{"formula": "WAsO4", "sg": "#12", "xc": "r2SCAN+rVV10", "net magnetization [μ_B/atom]": 0.00}
{"formula": "TiP2Se6", "sg": "#43", "case": "(111) slab", "xc": "r²SCAN", "surface energy σ [J/m^2]": 0.16}
{"formula": "Al2Ge2O7", "sg": "#1", "xc": "GGA-PBEsol", "modulus of rigidity [GPa]": 95, "Young's modulus E [GPa]": 240}
{"formula": "TiNbAsSe", "sg": "#26", "case": "(110) slab", "xc": "GGA-PBEsol", "surface energy σ [J/m^2]": 1.33}
{"formula": "Bi4Se5", "sg": "#123", "xc": "r2SCAN+rVV10", "enthalpy of formation [eV per atom]": -0.20}
{"formula": "Ga2RuOS2", "sg": "#7", "xc": "r2SCAN+rVV10", "enthalpy of formation [eV per atom]": -0.95}
{"formula": "V12Cu3Ga4AlN4", "sg": "#146", "case": "(02-21) slab", "xc": "GGA-PBEsol", "surface energy σ [J/m^2]": 2.64}
{"formula": "NdTiTe3", "sg": "#12", "xc": "r2SCAN+rVV10", "ρ [g/cm3]": 6.61, "decomposition energy ΔE_d (compound minus competing phases) [meV per atom]": 19, "density of states at the Fermi level [per eV per atom]": 0.24}
{"formula": "Al2ZrO5", "sg": "#63", "xc": "HSE", "calculated minimum direct band gap [eV]": 6.63, "calculated band-gap energy (incl. SOC) [eV]": 6.46}
{"formula": "ZrNb3Fe8", "sg": "#156", "case": "(10-11) slab", "xc": "r²SCAN", "surface energy σ [J/m^2]": 2.64}
{"formula": "Ba6Y2Al4O15", "sg": "#5", "xc": "r²SCAN", "net magnetization [μ_B/atom]": 0.00}
{"formula": "Ni2FeSbO6", "sg": "#146", "xc": "PBE0", "enthalpy of formation [eV per atom]": -1.54}
{"formula": "GeNbO4", "sg": "#12", "xc": "r2SCAN+rVV10", "average volume per atom [Å³ per atom]": 10.5}
{"formula": "FeCo2", "sg": "P-3m1", "xc": "r²SCAN", "average volume per atom [Å³ per atom]": 11.2}
{"formula": "Ti2MoFe4Sn", "sg": "#123", "case": "(102) slab", "xc": "r²SCAN", "WF [eV]": 3.95}
{"formula": "BeSnN2", "sg": "#4", "xc": "r2SCAN+rVV10", "average volume per atom [Å³ per atom]": 11.2}
{"formula": "Fe9Ni2Pt5", "sg": "#123", "case": "(221) slab", "xc": "r²SCAN", "WF [eV]": 4.86}
{"formula": "Nb4W5Bi", "sg": "#83", "xc": "r²SCAN", "enthalpy of formation [eV per atom]": 0.12}
{"formula": "Zn3O2", "sg": "#36", "xc": "r²SCAN", "average volume per atom [Å³ per atom]": 12.7}
{"formula": "Rh2Al2Bi", "sg": "#139", "xc": "r2SCAN+rVV10", "ρ [g/cm3]": 9.32, "decomposition energy ΔE_d (compound minus competing phases) [meV per atom]": 209, "cohesive energy per atom [eV per atom]": 5.05, "density of states at the Fermi level [per eV per atom]": 0.34}
{"formula": "LaScSnO5", "sg": "#55", "xc": "r2SCAN+rVV10", "net magnetization [μ_B/atom]": 0.00}
{"formula": "lithium chloride", "sg": "#186", "observed": "LiCl (Fm-3m): volume 17.00 Å³/atom (diffraction)", "xc": "r²SCAN", "average volume per atom [Å³ per atom]": 20.4}
{"formula": "CaY2Po4", "sg": "#13", "xc": "r2SCAN+rVV10", "ρ [g/cm3]": 6.83, "decomposition energy ΔE_d (compound minus competing phases) [meV per atom]": 7, "cohesive energy per atom [eV per atom]": 4.38}
{"formula": "Ge3Se4", "sg": "P-1", "xc": "r²SCAN", "average volume per atom [Å³ per atom]": 30.0}
{"formula": "LiSi2B", "sg": "#137", "xc": "r²SCAN", "enthalpy of formation [eV per atom]": -0.16}
{"formula": "LuOsPd", "sg": "P1", "xc": "r²SCAN", "net magnetization [μ_B/atom]": 0.00}
{"formula": "CaAg4O3", "sg": "#166", "xc": "r²SCAN", "calculated energy gap [eV]": 0.00}
{"formula": "ZrNb2O7", "sg": "#14", "xc": "r2SCAN+rVV10", "ρ [g/cm3]": 5.29, "cohesive energy per atom [eV per atom]": 7.11}
{"formula": "CuMoS2", "sg": "#13", "xc": "r2SCAN+rVV10", "maximum magnetic moment on an individual atom [Bohr magnetons]": 1.09, "saturation magnetisation μ_0M_s [T]": 0.00, "energy change from FM to the most stable non-FM ordering [meV per magnetic atom]": -113}
{"formula": "Mn4O5(OH)3", "sg": "Cm", "xc": "r2SCAN+U", "compression modulus [GPa]": 134}
{"formula": "C15 CeNi2", "observed": "volume 15.87 Å³/atom (diffraction)", "xc": "r²SCAN", "average volume per atom [Å³ per atom]": 15.1}
{"formula": "SrCu2RhN3", "sg": "#36", "xc": "r²SCAN", "calculated energy gap [eV]": 0.00}